Formula & Symmetry & Case & Functional & Remark & Result & experiment \\
\hline
YSc$_{5}$N$_{6}$ & P$\bar{3}$m1 & - & DFT (LDA) & doubtful: it includes the strain energy of another functional's geometry & E$_{form}$ -2.31 eV atom⁻¹ & - \\
Cs4CdPb3Br12 & Im-3m & - & DFT-r2SCAN & doubtful & hole eff. mass (directional harmonic avg.) 0.306 m_0 & - \\
ordered Hf$_{0.8}$Zr$_{0.2}$N(0 1 0) surface & Immm & slab thickness = 4.5 Å & DFT-PBE & - & surface formation energy 1.47 J/m² & - \\
lautite (CuAsS) & Pnma & - & DFT-PBE & - & lattice constant a 11.43 Å; cell parameter along the b axis 3.825 Å; cell length c 5.465 Å & a = 11.356, b = 3.754, c = 5.453 Å (diffraction, on the paper's own axes) \\
ordered Mo$_{0.25}$W$_{0.75}$S$_{2}$ & Imm2 & - & HSE06@PBE & - & calculated largest E$_{g}$ near the Fermi energy 1.350 eV; calculated HOMO-LUMO energy gap ΔE$_{HL}$ 1.350 eV & Mo0.25W0.75S2 (alloy, P63/mmc): optical gap = 1.9 eV (1 layer, reflectance contrast at room temperature) \\
IrTe$_{2}$ (iridium ditelluride) & C2/m & (0 0 1) surface, slab thickness = 8.8 Å & DFT-PBEsol & - & mean distance to the closest neighbouring atom 2.575 Å; distance between the top and bottom atomic planes of the slab 7.674 Å; shortest interatomic distance 2.509 Å & - \\
PbSn$_{4}$Se$_{5}$(1 1 0) surface & I4/mmm & slab thickness = 12.0 Å & DFT-PBE & - & valence band maximum below the vacuum level 4.05 eV & - \\
ordered AlTe$_{0.25}$S$_{0.25}$Se$_{0.5}$ & P3m1 & - & r2SCAN+D4 & - & electron effective mass 0.48 m_0 & - \\